## ZnCdGeS4 (I-4)
PET-OMat-S+D3(BJ) (machine-learned potential) results
elastic constant C44: 33.79 GPa
Poisson's ratio (Hill average): 0.264
longitudinal speed of sound in a polycrystal: 4.266 km/s
transverse speed of sound in a polycrystal: 2.416 km/s
elastic Debye temperature: 286.5 K

## SnHfScN (P-6m2)
r²SCAN results
formation energy: -1.3 eV per atom

## Ru2Sc3Al (P4/mmm)
revTPSS results
remark: doubtful: it includes the strain energy of another functional's geometry
formation energy: -0.5 eV per atom

## ordered Mg0.5Cd0.25Zn0.25O (R3m)
rVV10 results
volume: 11 Å³ per atom

## ordered BeGe0.5Si0.5P2 (I-4)
r²SCAN results
lattice constant a: 5.151 Å
lattice constant c: 10.30 Å
density: 2.950 g/cm³
mean distance to the nearest neighbour: 2.201 Å

## tetragonal TiPbO3 (P4mm), -1% biaxial strain in the (110) plane
GGA-PBEsol results
volume: 13 Å³ per atom
lab value: unstrained TiPbO3 (P4mm): volume = 12.67 Å³/atom (158 K, diffraction)

## CuAuCa2 (Fm-3m)
GGA-PBEsol results
phonon-limited resistivity at 300 K: 12 μΩ cm

## Ta6CN5 (R32)
r2SCAN+rVV10 results
volume: 11 Å³ per atom

## NaCl-type GaTe
HSE results
density of states within about 0.2 eV of the Fermi level: 0.361 states/eV per atom
mean Fermi velocity: 12.52 10⁵ m/s

## InCu3Zr4 (P4/mmm)
GGA-PBEsol results
formation energy: -0.1 eV per atom

## Li3PTeSe3 (Cm), +1.5% biaxial strain in the (100) plane, other dimensions held
r²SCAN results
theoretical smallest direct gap: 1.981 eV

## D022 Ni3V, +0.8% uniaxial strain along [001]
MEAM (force field) results
volume: 12 Å³ per atom
lab value: unstrained Ni3V (I4/mmm): volume = 11.14 Å³/atom (diffraction)

## MoAs2 (C2/m), +3% uniaxial strain along [001]
HSE results
volume: 17 Å³ per atom
lab value: unstrained MoAs2 (C2): volume = 16.77 Å³/atom (diffraction)

## Y3GeTe2 (P-3m1)
GGA-PBEsol results
lowest optical phonon at the zone centre (negative if imaginary): 79.59 cm⁻¹
resistivity from phonons at 300 K (in the basal plane): 28.98 μΩ cm
resistivity from phonons at 300 K (along c): 26.12 μΩ cm
electron-phonon coupling constant λ: 0.292
electrons' mean free path at 300 K: 8.335 nm

## ZnCu2Cl4 (P-42m), on the lattice of Cu2ZnBr4
revTPSS results
theoretical band gap: 1.2 eV

## InNaI4 (I-4)
MACE-MPA-0 (machine-learned potential) results
elastic constant C44: 3.11 GPa
Poisson's ratio (Hill average): 0.295
longitudinal speed of sound in a polycrystal: 1.512 km/s
transverse speed of sound in a polycrystal: 0.816 km/s
elastic Debye temperature: 72.26 K

## CdCa2I6 (P-31m)
PET-OMat-S+D3(BJ) (machine-learned potential) results
formation energy: -1.6 eV per atom

## TaRb3Se2Po2 (Fmm2)
r²SCAN results
volume: 42 Å³ per atom

## Al2Ti (Cmcm)
r²SCAN results
density: 3.530 g/cm³
mean distance to the nearest neighbour: 2.733 Å
lattice constant a: 3.951 Å
lattice constant b: 12.85 Å
lattice constant c: 3.775 Å
mean distance from the Ti site to its 12 nearest neighbours: 2.826 Å
lab value: Al2Ti (I41/amd): density = 3.512 g/cm³ (X-ray density)

## Li3Te2 (P4mm)
HSEsol+SOC results
density of states within about 0.2 eV of the Fermi level: 0.286 states/eV per atom

## Nb3V2N5 (P-6m2)
GGA-PBEsol results
lowest optical phonon at the zone centre (negative if imaginary): 124.7 cm⁻¹

## LiCa2NTe (P4/mmm)
optB88-vdW results
lowest optical phonon at the zone centre (negative if imaginary): 114.3 cm⁻¹

## FeSi (Pm-3m), at 9 GPa
r²SCAN results
remark: without LO-TO splitting
highest zone-center phonon: 368 cm⁻¹
lab value: FeSi (cubic B20, P213) at ambient pressure: highest zone-centre phonon = 436 cm⁻¹ (Raman scattering)

## Sc4ZrN4 (I4/m)
GGA-PBEsol results
density of states within about 0.2 eV of the Fermi level: 0.312 states/eV per atom
shear modulus (Hill average): 127.2 GPa
Young's modulus (Hill average): 308.4 GPa
elastic constant C11: 351.7 GPa
elastic constant C12: 77.50 GPa
elastic constant C13: 99.45 GPa

## CuHf3 (P4/mmm)
PET-OMat-S (machine-learned potential) results
formation energy: -0.1 eV per atom

## AuIr4Lu (F-43m)
MACE-MPA-0 (machine-learned potential) results
volume: 17 Å³ per atom

## CaSr3SO3 (Amm2)
GGA-PBEsol results
remark: doubtful: the cell and its end members may not have kept one structure
energy of mixing from Sr3CaO4 and Sr3CaS4 in the Cmmm structure: 114.5 meV/atom

## wolframite-type MoNiO4 (P2/c), +2.4% uniaxial strain along [100], other dimensions held
HSE results
remark: not the ground state
magnetic moment: 0.3 μB per atom

## Hf2S (P63/mmc), -0.75% biaxial strain in the (0001) plane
HSE results
remark: without LO-TO splitting
highest zone-center phonon: 328 cm⁻¹

## Al3Co (P4/mmm)
AM05 results
remark: without LO-TO splitting
highest zone-center phonon: 325 cm⁻¹

## ordered In0.6Ga0.4P0.8As0.2 (Imm2)
GGA-PBEsol results
lowest optical phonon at the zone centre (negative if imaginary): 49.06 cm⁻¹

## Ba2Ca3Ge (R-3m)
GGA-PBEsol results
density: 3.417 g/cm³
mean distance to the nearest neighbour: 3.505 Å
lattice constant a: 7.053 Å
lattice constant c: 15.82 Å
mean distance from the Ca site to its 6 nearest neighbours: 3.462 Å